Calculated properties

Compound & Symmetry & Case & Functional & Result & experimental value \\
\hline
orthorhombic Al2 As3 Ga2 Sb1 & Pmm2 & - & DFT-HSE06 & E$_{f}$ -0.45 eV atom⁻¹ & - \\
tetragonal N5 Sc1 Y4 & I4/m & - & PET-MAD-S 1.6 (machine-learned potential) & minimum optical phonon frequency ω$_{min}$ at the Γ point (imaginary modes negative) -59.47 cm⁻¹ & - \\
rhombohedral Cl6 In1 Li2 Na1 & R3 & biaxially strained by -0.8% in the (10-10) plane & CAM-B3LYP & mean atomic volume 22.1 Å³ per atom & - \\
rhombohedral TiN (titanium(III) nitride) & R3m & - & r2SCAN-L & mean atomic volume 9.7 Å³ per atom & TiN (Fm-3m): volume = 9.51 Å³/atom (diffraction) \\